* MnFe3 (C2/m), ε_[100] = -0.75%, uniaxial: MACE-MPA-0 (machine-learned potential) volume 10.7 Å³/atom
* W3GeSi5 (Cm): PBEsol volume 13.7 Å³/atom
* stannous telluride (R3m): WC volume 31.6 Å³/atom; vs expt.: SnTe (Fm-3m): volume = 31.55 Å³/atom (diffraction)
* Nb2AsP (Cc), under biaxial strain of -0.8% in the (001) plane: r2SCAN volume 16.6 Å³/atom
* Sn3SiGe5C9 (P31m): SevenNet-0 (machine-learned potential) volume 13.5 Å³/atom
* fluorite terbium(IV) oxide (Fm-3m): PET-OMat-S (machine-learned potential) volume 13.6 Å³/atom; vs expt.: volume = 11.85 Å³/atom (diffraction)
* Cd6HgTe7 (R3m): Stillinger-Weber (force field) volume 33.9 Å³/atom
* Ni2GeSi (P21/m): SevenNet-0 (machine-learned potential) volume 12.9 Å³/atom
* PbTi2NbO6 (R32): SevenNet-l3i5 (machine-learned potential) volume 12.1 Å³/atom
* Sr3LaTaAl3O12 (Amm2): vdW-DF-C09 volume 11.5 Å³/atom
* In3PAs2 (Pmm2), +2% biaxial strain in the (001) plane: MACE-MPA-0 (machine-learned potential) volume 29.0 Å³/atom
* BaTiO3 (Pm): PBE volume 13.4 Å³/atom; vs expt.: BaTiO3 (R3m): volume = 12.84 Å³/atom (diffraction)
* Sc2Ta2Al3GaSi4 (C2): PET-OMat-S (machine-learned potential) volume 16.5 Å³/atom
* scandium sesquioxide (R3m), ε_[1-100] = +0.5%, uniaxial: PBEsol volume 12.1 Å³/atom; vs expt.: unstrained Sc2O3 (Ia-3): volume = 11.96 Å³/atom (diffraction)
* mawbyite (H2PbFe2As2O10): PBE volume 12.0 Å³/atom; vs expt.: volume = 11.50 Å³/atom (diffraction)
* zinc-blende cadmium(II) selenide (F-43m), ε_[001] = +1.5%, uniaxial: vdW-DF-C09 volume 28.6 Å³/atom; vs expt.: unstrained CdSe (P63mc): volume = 28.05 Å³/atom (diffraction)
* BaSrMg4Bi4 (P-3m1), ε_[1-100] = +1.2%, uniaxial: MACE-MPA-0+D3(BJ) (machine-learned potential) volume 32.3 Å³/atom
* titanium disilicide (I4/mmm): LDA volume 13.7 Å³/atom; vs expt.: TiSi2 (Fddd): volume = 14.14 Å³/atom (diffraction)
* Hf3TaTi2N6 (C2/m), under biaxial strain of -1.5% in the (001) plane: r2SCAN volume 10.6 Å³/atom
* AgAlOSe (Pmm2): revPBE+D3(BJ) volume 23.3 Å³/atom
* HfWTi3C5 (R3m), ε_[0001] = +2%, uniaxial: PET-OMAD-S (machine-learned potential) volume 10.5 Å³/atom
* TiTaO4 (Cmmm): SevenNet-l3i5 (machine-learned potential) volume 11.5 Å³/atom
* GaSb3Se3Te3 (Cm): PBE+D3(BJ) volume 29.8 Å³/atom
* W2S3Se (P-3m1), under biaxial strain of -1.2% in the (0001) plane: SevenNet-0+D3(BJ) (machine-learned potential) volume 17.8 Å³/atom
* ZrTi2O (Cmmm): PET-OMAD-S (machine-learned potential) volume 14.6 Å³/atom; vs expt.: volume = 15.04 Å³/atom (diffraction)
* NaCl-type stannous selenide: PBE volume 27.8 Å³/atom; vs expt.: volume = 27.27 Å³/atom (diffraction)
* Hf2ZrTi2N5 (I4/mmm), under biaxial strain of -1.5% in the (001) plane: PBEsol volume 10.5 Å³/atom
* Ba2BiTaO6 (I4/m), ε_[001] = +1.2%, uniaxial: r2SCAN volume 15.8 Å³/atom
* Hf2ZrS6 (C2/m), under biaxial strain of +0.5% in the (001) plane: PET-OMAD-S+D3(BJ) (machine-learned potential) volume 20.4 Å³/atom
* scandium (Im-3m): r2SCAN volume 25.1 Å³/atom; vs expt.: Sc (P63/mmc): volume = 24.81 Å³/atom (diffraction)
* Hg2SeTe (P3m1): SevenNet-l3i5 (machine-learned potential) volume 34.1 Å³/atom
* AuIn3 (P63/mmc): SevenNet-0 (machine-learned potential) volume 26.9 Å³/atom